First-principles data

| compound | space group | case | theory | remark | result | observed |
|---|---|---|---|---|---|---|
| trigonal barium disilicide | - | - | DFT-HSE06 | - | V/N 25.4 Å³/atom | volume 25.20 Å³/atom (diffraction) |
| Pb3CdSn2Se6 | Amm2 | - | rev-vdW-DF2 | - | calculated band-gap energy 0.00 eV | - |
| Cu2ZrTe3 | C2/m | - | DFT-PBEsol | without LO-TO splitting | top zone-centre optical mode 239 1/cm | - |
| GaBr2 | C2/m | - | rVV10 | - | maximum zone-centre phonon frequency ω_max of the modelled cell 294.0 1/cm | - |
| Ru2AlP | P4/mmm | - | rev-vdW-DF2 | - | electronic DOS in a window of about ±0.2 eV centered on the Fermi energy 0.174 states/eV per atom; ⟨v_F⟩ 7.757 10⁵ m/s | - |
| CaY2P | R-3m | - | DFT-PBEsol | - | Θ_D (elastic) 246.0 K | - |
| TiNiP | P63/mmc | - | DFT-HSE06 | - | bulk modulus B_0 190 GPa | - |
| InGa3AlAs2Sb3 | Cm | at 4.5 GPa | DFT-PBEsol | without LO-TO splitting | top zone-centre optical mode 352 1/cm | - |
| CaTlN | P4/nmm | - | DFT-PBEsol | without LO-TO splitting | top zone-centre optical mode 573 1/cm | - |
| FeRhCoSi | F-43m | - | r2SCAN+SOC | - | magnetic moment per atom 1.39 Bohr magnetons per atom | - |
| Fe2Ga2Ge | P-3m1 | - | DFT-HSE06 | not the ground state | lowest Γ-point phonon frequency excluding acoustic modes (imaginary reported as negative) 60.65 1/cm | - |
| Rb2AgTlI4 | P2/m | - | AK13 | doubtful | orientationally averaged effective hole mass (harmonic average) 2.381 mₑ | - |
| GdTaO4 (gadolinium tantalate) | P2/c | [010], [100] shear strain component = +3% | PBEsol+SOC | - | largest single-site spin moment (m_max) 6.742 μ_B; maximum magnitude of the site-projected orbital moment 0.015 μ_B | - |
| BaHfN2 | P4/nmm | - | DFT-r2SCAN | without LO-TO splitting | top zone-centre optical mode 724 1/cm | - |
| Pt2Br5ClI2 | Cm | - | HSE06+D3(BJ) | - | V/N 26.5 Å³/atom | - |
| SrBe2PAs | I4mm | - | DFT-r2SCAN | - | elastic modulus C13 32.92 GPa; elastic modulus C33 130.2 GPa; elastic modulus C44 23.54 GPa; VRH Poisson's ratio 0.274; isotropic aggregate V_P 5.506 km/s; aggregate shear-wave velocity V_S 3.071 km/s | - |
| CaTl2I4 | C2/m | uniaxial [010] strain of -1.2% | DFT-PBEsol | - | b 4.532 Å; mass per unit volume 5.635 g cm⁻³; avg. NN distance r_NN 3.167 Å; minimum first-shell coordination distance d_min of I 3.086 Å; maximum distance from I to its first-shell neighbors 3.423 Å | - |
| Cd3Ir2Ag | P4/mmm | - | DFT-PBEsol | - | lowest Γ-point phonon frequency excluding acoustic modes (imaginary reported as negative) 77.27 1/cm | - |
| Zr2InN MAX phase | - | +2% equibiaxial strain in (11-20) | DFT-r2SCAN | - | strain along the (11-20) plane normal -1.200 % | - |
| Be4Si3CN8 | C2 | uniaxial [001] strain of -2.4% | B3LYP | - | calculated direct band gap 5.543 eV | - |
| W3Co | Pm-3n | - | MACE-MPA-0 (machine-learned potential) | - | V/N 14.7 Å³/atom | - |
| CsYBiH | P3m1 | lattice fixed to that of CsInBiH | DFT-r2SCAN | - | calculated band-gap energy 2.05 eV | - |
| BaHN | I4mm | - | optB88-vdW | - | bulk modulus B_0 49 GPa | - |
| KCdClBr2 | P2_1/m | - | r2SCAN+D3(BJ)-ATM | - | low-frequency dielectric constant 8.1 | - |
| K2BaSnI6 | R3 | uniaxial [11-20] strain of +1.6%, laterally clamped | r2SCAN+D3(BJ)+SOC | - | calculated direct band gap 2.994 eV | - |
| Na5LiO6 | Cm | - | DFT-PBEsol | - | calculated band-gap energy 2.21 eV | - |
| NbS2IBr | P-1 | - | r2SCAN+D3(BJ) | without LO-TO splitting | top zone-centre optical mode 593 1/cm | - |
| Pt3P2 | P-4m2 | - | MACE-MPA-0 (machine-learned potential) | without LO-TO splitting | top zone-centre optical mode 403 1/cm | - |
| In2SSe2 | Cc | - | DFT-PBEsol | without LO-TO splitting | top zone-centre optical mode 335 1/cm | - |
| C2INO | P-1 | at 4 GPa | r2SCAN+D3(BJ) | - | V/N 16.4 Å³/atom | - |
| 3C-SiC | F-43m | +2.25% shear strain between [110] and [001] | DFT (LDA) | - | E_strained − E_unstrained 4.068 meV/atom; shear stress σ_s 5.724 GPa | - |
| Ir3Se8 | R-3 | - | DFT-HSE06 | doubtful: it includes the strain energy of another functional's geometry | enthalpy of formation -0.40 eV per atom | - |